Computed values

MACE-MPA-0 (machine-learned potential) gives Ta3Sn in Pm-3n a cell volume per atom of 18.6 Å3/atom. Experimentally, Ta3Sn (Pm-3n) has a volume of 18.36 Å³/atom (diffraction).
SevenNet-0 (machine-learned potential) gives trigonal TiCrAlC in P3m1 (-3% uniaxial strain parallel to [0001]) a strain energy of 6.251 meV per atom and a uniaxial stress (tension positive) of -5.152 GPa.
PBE+D2 predicts that wurtzite GaP in P63mc (+2% biaxial strain in the (0001) plane) has a cell volume per atom of 20.5 Å3/atom. Experiment gives unstrained GaP (F-43m) a volume of 20.24 Å³/atom (diffraction).
PET-MAD-S 1.6 (machine-learned potential) predicts that rhombohedral In4BP3Sb2 in R3m has a lowest ω_opt(Γ) (< 0 if imaginary) of 30.29 cm-1.
PBEsol predicts that hexagonal Ti2Sn in P6_3/mmc (+1% (0001) biaxial strain, out-of-plane dimension fixed) has a strain energy of 3.214 meV per atom and a mean in-plane stress σ_∥ (positive = tensile) of 3.172 GPa.
PBEsol gives low quartz (silicon(IV) oxide) (-2% biaxial strain parallel to (0001)) a strain perpendicular to the (0001) plane of 0.406 %.
PBE predicts that rhombohedral TaNbV3Mn in R3m (+1% biaxial strain parallel to (0001)) has a DOS within ~0.2 eV of E_F of 0.513 states/eV per atom, a strain energy of 2.390 meV per atom and a mean in-plane stress σ_∥ (positive = tensile) of 2.756 GPa.
HSEsol gives rhombohedral Mn3SnAs in R-3m (remark: not the ground state) a net magnetization of 0.00 Bohr magnetons per atom.
PBEsol predicts that cubic ordered Cd0.75Zn0.25S in P-43m has a computed VBM–CBM gap of 1.20 eV.
PBE+U predicts that rhodochrosite (manganous carbonate) (-1% uniaxial strain parallel to [11-20]) has a net magnetization of 0.00 Bohr magnetons per atom.
PBE predicts that Zn3SSeTe in P3m1 (-0.75% biaxial strain in the (0001) plane) has a strain perpendicular to the (0001) plane of 0.443 %.
PET-OMat-S (machine-learned potential) gives orthorhombic ZnSnPSb in Pmm2 a lowest ω_opt(Γ) (< 0 if imaginary) of 57.80 cm-1.
rVV10 gives trigonal MoSTe in P3m1 (+2% biaxial strain parallel to (0001)) a computed VBM–CBM gap of 0.00 eV.
CHGNet 0.3.0 (machine-learned potential) predicts that monoclinic ordered In0.2Al0.2Ga0.6Sb in Pm (+3% uniaxial strain parallel to [001]) has a strain energy of 1.262 meV per atom and a uniaxial stress (tension positive) of 0.520 GPa.
MACE-MPA-0 (machine-learned potential) gives rhombohedral CoCuAl2 in R3m (+1% biaxial strain parallel to (10-10)) a strain energy of 1.467 meV per atom and a mean in-plane stress σ_∥ (positive = tensile) of 1.725 GPa.
PBE gives monoclinic ordered Ga0.5Al0.5P0.75As0.25 in Cm (+1% uniaxial strain parallel to [001]) a cell volume per atom of 21.6 Å3/atom.